Calculations on orthorhombic nickel monosilicide (space group #59) (+3.6% biaxial strain in the (010) plane, other dimensions held) with DFT-LDA yield a lowest optical phonon at the zone centre (negative if imaginary) of 158.9 cm⁻¹. Calculations on cubic intermetallic LuMg₃ (space group #221) with GGA-PBE yield a density of states within about 0.2 eV of the Fermi level of 0.789 states/eV per atom, a mean Fermi velocity of 5.262 10⁵ m/s, a shear modulus (Hill average) of 15.27 GPa, a Young's modulus (Hill average) of 40.77 GPa, an elastic constant C11 of 44.88 GPa and an elastic constant C12 of 39.53 GPa. Calculations on monoclinic lanthanum scandium nitride La₃Sc₂N₅ (space group #12) with GGA-PBEsol yield a computed band gap of 0.00 eV. Calculations on monoclinic scandium indium aluminum nitride Sc₅InAlN₇ (space group #8) (-2.4% biaxial strain in the (001) plane) with r²SCAN yield a lattice constant a of 13.47 Å, a lattice constant b of 3.095 Å, a lattice constant c of 7.817 Å, a density of 5.093 g/cm³, a mean distance to the nearest neighbour of 2.155 Å and a shortest distance from Al to its first shell of neighbours of 2.113 Å. With MACE-MPA-0 (machine-learned potential), we obtain for orthorhombic zirconium tin sulfide ZrSnS₄ (space group #74) (on the lattice of TiSnS4) a lowest optical phonon at the zone centre (negative if imaginary) of 48.28 cm⁻¹. With SevenNet-0 (machine-learned potential), we obtain for rhombohedral GeZr₃O₈ (space group #166) a volume of 10.9 Å³ per atom. Experiment gives GeZr3O8 (I-42m) a volume of 10.91 Å³/atom (diffraction). With GGA-PBE, we obtain for ScGaS3 (space group R3c) a computed smallest direct gap of 1.457 eV. With PBE+U, we obtain for hexagonal nickel chromium gallium oxide Ni₂CrGaO₅ (space group #194) a lattice constant a of 3.235 Å and a lattice constant c of 22.02 Å. Calculations on rhombohedral GeSi₄C₅ (space group #160) with DFT-LDA yield an energy of formation of 0.50 eV per atom. With r²SCAN, we obtain for cubic scandium (space group #229) a bulk modulus of 55 GPa. Experiment gives Sc (P63/mmc) a bulk modulus of 56.6 GPa (CRC Handbook value). With GGA-PBE, we obtain for tetragonal intermetallic Y₂InGa₅ (space group #139) (on the lattice of Y2Al5In) a shear modulus (Hill average) of 33.23 GPa, a Young's modulus (Hill average) of 85.73 GPa, an elastic constant C11 of 121.3 GPa, an elastic constant C12 of 44.67 GPa, an elastic constant C13 of 42.18 GPa and an elastic constant C33 of 112.2 GPa. Calculations on tetragonal lead metastannate (space group #99) with GW (G₀W₀@PBE) yield a computed band gap of 2.49 eV. When PbSnO3 (Fd-3m) is measured, the band gap is 2.8 eV (powder, UV-vis diffuse reflectance).